First-principles data

## KNbS2 [P63/mmc, #194]
r2SCAN+rVV10 results
hole mass in the heaviest direction: 0.67 mₑ
holes' distance to the next band at their edge: 0.78 eV
holes' least distance to the next band, among the states near their edge: 0.55 eV
distance from the holes' edge to the other spin's: 0.00 eV

## Pb2TiVO6 [Ima2]
r2SCAN+U results
density: 7.50 g/cm³
energy above competing phases: 84 meV/atom
states at Fermi level: 0.01 per eV per atom

## NaGdTi2O6 [Cmc21, #36]
HSE06, on the structure from r2SCAN results
electronic permittivity: 4.76

## tellurium monoxide [P42/mmc, #131]
HSE06 hybrid DFT results
net magnetic moment: 0.00 μB/atom

## ilmenite-type magnesium metagermanate [R-3, #148]
HSE06 hybrid DFT results
formation energy: -2.20 eV/atom
observed: MgGeO3 (phase not stated): formation enthalpy -1208.3 kJ/mol, or -2.5046 eV/atom (298 K)

## ScSeS [P-1, #2]
HSE06 hybrid DFT results
computed least direct gap: 1.99 eV

## Ba2AgReN4 [P21/m, #11]
r2SCAN meta-GGA results
formation energy: -0.69 eV/atom

## NiGe(BO3)2 [R-3, #148], temperature: 300
r2SCAN+U results
remark: without scattering by spins
lattice thermal conductivity in its best direction at 300 K by the Boltzmann equation in r2SCAN+U: 23.59 W/(m K)
mean lattice thermal conductivity with one isotope of each element at 300 K by the Boltzmann equation in r2SCAN+U: 22.21 W/(m K)
lattice thermal conductivity along a at 300 K by the Boltzmann equation in r2SCAN+U: 23.59 W/(m K)
lattice thermal conductivity along b at 300 K by the Boltzmann equation in r2SCAN+U: 23.59 W/(m K)
lattice thermal conductivity along c at 300 K by the Boltzmann equation in r2SCAN+U: 17.15 W/(m K)

## trifluorosulfonium tetrafluoroborate [P212121, #19]
rev-vdW-DF2 results
density: 2.07 g/cm³
energy above competing phases: 17 meV/atom

## Sr3Mg2CdZn3Sb6 [P31m, #157]
r2SCAN meta-GGA results
density: 5.18 g/cm³
energy above competing phases: 13 meV/atom
cohesive energy: 2.68 eV/atom

## ZnBeO2 [I-42d]
HSE06 hybrid DFT results
computed least direct gap: 4.62 eV

## (2-1-13)-oriented Si3Te2O12 surface [R-3, #148]
r2SCAN meta-GGA results
surface energy: 1.25 J/m2

## La8Ge10Si8O13 [P-3m1]
HSE06 hybrid DFT results
computed least direct gap: 1.33 eV

## Ba3GaON2H [P21/m, #11]
a learned potential, on a structure that the potential relaxed and DFT didn't results
volume by a learned potential, on a structure that it relaxed and DFT didn't: 19.21 Å³ per atom
formation energy by a learned potential, on a structure that it relaxed and DFT didn't: -1.152 eV per atom
energy above rivals by a learned potential, on a structure that it relaxed and DFT didn't: 74 meV per atom

## hafnon (hafnium silicate), temperature: 300
Boltzmann equation in r2SCAN results
mean lattice thermal conductivity at 300 K by the Boltzmann equation in r2SCAN: 20.29 W/(m K)
lattice thermal conductivity in its worst direction at 300 K by the Boltzmann equation in r2SCAN: 19.35 W/(m K)
ratio of the best direction's lattice thermal conductivity to the worst's at 300 K by the Boltzmann equation in r2SCAN: 1.15
mean width of the phonons, as a share of their frequency, at 300 K by the Boltzmann equation in r2SCAN: 1.00 %
share of the lattice thermal conductivity that is tunnelling between modes at 300 K by the Boltzmann equation in r2SCAN: 2.00 %
observed: thermal conductivity 11 W/(m K) (polycrystal, 295 K)

## wolframite-type MnMoO4 [P2/c]
r2SCAN meta-GGA results
largest atomic moment: 3.96 μB
magnetisation: 0.00 T
lead of parallel spins over the best other order: -35 meV per magnetic atom